DFT results

1. Y3Zn4Al7 (No. 2): DFT (r2SCAN) lattice constant a 4.176 Å, lattice constant b 8.170 Å, lattice constant c 8.300 Å
2. Pd5AuAs (No. 123), point defect Pt_Pd (11-fold site), 1/20 substitution: DFT (r2SCAN) lattice constant a 3.994 Å, lattice constant c 7.011 Å, mean distance from the doped site to its 2 nearest neighbours 2.476 Å, change in volume per atom 0.087 %
3. HgZn2S3 (No. 160): hybrid DFT (HSE06) lattice constant a 3.940 Å, lattice constant c 29.27 Å, density 5.413 g/cm³, mean distance to the nearest neighbour 2.380 Å, shortest distance between two atoms 2.336 Å
4. Fr2RbNbTe4 (No. 121): hybrid DFT (HSE06) lattice constant a 9.447 Å, lattice constant c 8.905 Å, density 4.743 g/cm³, mean distance to the nearest neighbour 3.054 Å, shortest distance between two atoms 2.616 Å
5. Pd3Ni3GeSi2 (P-62m): DFT (r2SCAN) lattice constant a 6.122 Å, lattice constant c 3.546 Å, density 9.004 g/cm³, mean distance to the nearest neighbour 2.375 Å, mean distance from Pd to its 11 nearest neighbours 2.676 Å
6. Ag2CO3 (P21/m), As substituting for C, 25% As: DFT (r2SCAN) lattice constant a 3.155 Å, lattice constant b 10.13 Å, lattice constant c 4.918 Å, mean distance from the doped site to its 3 nearest neighbours 1.680 Å, change in volume per atom 4.655 %
7. EuMg2Sb2 (No. 164), point defect As_Sb, 25% As-doped: DFT-PBEsol lattice constant a 4.595 Å, lattice constant c 7.403 Å, mean distance from the doped site to its 7 nearest neighbours 2.912 Å, change in volume per atom -4.462 %
8. MgNd2Ni2 (No. 127): DFT-PBEsol lattice constant a 7.338 Å, lattice constant c 3.756 Å, density 7.064 g/cm³, mean distance to the nearest neighbour 2.758 Å, shortest distance between two atoms 2.598 Å; vs lab value: a = 7.525 Å (X-ray diffraction)
9. IrCo4Cu3Al8 (No. 25), point defect Pd_Cu (next to 8 Al, 5 Cu and 1 Ir), 1/6 substitution: DFT-PBEsol lattice constant a 2.877 Å, lattice constant b 5.757 Å, lattice constant c 11.80 Å, mean distance from the doped site to its 14 nearest neighbours 2.753 Å, change in volume per atom 0.733 %
10. ZrNiSi (Imm2), Hf substituting for Zr (site 1 of 2), 1 in 8: DFT (r2SCAN) lattice constant a 3.932 Å, lattice constant b 6.636 Å, lattice constant c 6.867 Å, mean distance from the doped site to its 12 nearest neighbours 2.845 Å, change in volume per atom -0.394 %
11. Cu2CdGeSSe3 (No. 1): DFT (r2SCAN) lattice constant a 5.702 Å, lattice constant b 5.702 Å, lattice constant c 6.760 Å
12. K2LiNiF6 (Fm-3m), Rb substituting for K, 1 in 6: DFT-PBEsol lattice constant a 7.911 Å, mean distance from the doped site to its 12 nearest neighbours 2.828 Å, change in volume per atom 1.430 %
13. Sc2AsSe (No. 194), point defect Mo_Sc, 1/16 substitution: DFT (r2SCAN) lattice constant a 3.831 Å, lattice constant c 12.81 Å, mean distance from the doped site to its 6 nearest neighbours 2.705 Å, change in volume per atom -1.245 %
14. HfZr7N8 (P-6m2), O substituting for N (site 1 of 4), 12.5% O: DFT (r2SCAN) lattice constant a 3.175 Å, lattice constant c 22.04 Å, mean distance from the doped site to its 6 nearest neighbours 2.343 Å, change in volume per atom 0.173 %
15. TaW4MoN6 (P3m1), As substituting for N (site 2 of 6), 1 in 24: DFT (r2SCAN) lattice constant a 3.003 Å, lattice constant c 18.72 Å, mean distance from the doped site to its 4 nearest neighbours 2.538 Å, change in volume per atom 2.328 %
16. Cu2CdSnTe4 (I-42m), Hg substituting for Cu, 1 in 8: DFT (r2SCAN) lattice constant a 6.315 Å, lattice constant c 12.49 Å, mean distance from the doped site to its 4 nearest neighbours 2.835 Å, change in volume per atom 2.913 %
17. HP2-silicon(IV) sulfide: DFT (r2SCAN) lattice constant a 7.379 Å, lattice constant b 7.516 Å, lattice constant c 15.05 Å, β of the conventional cell 101.9 °
18. FePt2Ni (No. 123), point defect Ge_Ni, 1/8 substitution: DFT (r2SCAN) lattice constant a 3.879 Å, lattice constant c 3.630 Å, mean distance from the doped site to its 12 nearest neighbours 2.720 Å, change in volume per atom 0.898 %
19. TiV5 (No. 65): DFT (r2SCAN) lattice constant a 4.355 Å, lattice constant b 12.64 Å, lattice constant c 3.024 Å, density 6.035 g/cm³, mean distance to the nearest neighbour 2.533 Å, shortest distance between two atoms 2.493 Å
20. Ca4Hf4Ge4O19Cl (No. 5): DFT (r2SCAN) lattice constant a 14.38 Å, lattice constant b 9.224 Å, lattice constant c 6.729 Å
21. AlB2-type zirconium boride (No. 191), point defect Au_Zr, 1/8 substitution: DFT (r2SCAN) lattice constant a 3.154 Å, lattice constant c 3.596 Å, mean distance from the doped site to its 12 nearest neighbours 2.601 Å, change in volume per atom 0.426 %
22. Ca7Sn2GeN2 (No. 65): DFT (r2SCAN) lattice constant a 4.798 Å, lattice constant b 23.95 Å, lattice constant c 4.890 Å
23. LaTaN2O (No. 11), point defect C_N (4-fold site), 1/12 substitution: hybrid DFT (HSE06) lattice constant a 5.878 Å, lattice constant b 3.925 Å, lattice constant c 8.130 Å, mean distance from the doped site to its nearest neighbour 2.046 Å, change in volume per atom 0.389 %
24. Ba2BiTaO6 (C2/m), H substituting for O (4-fold site), 1 in 18: hybrid DFT (HSE06) lattice constant a 10.48 Å, lattice constant b 5.976 Å, lattice constant c 6.190 Å, mean distance from the doped site to its nearest neighbour 1.969 Å, change in volume per atom 1.595 %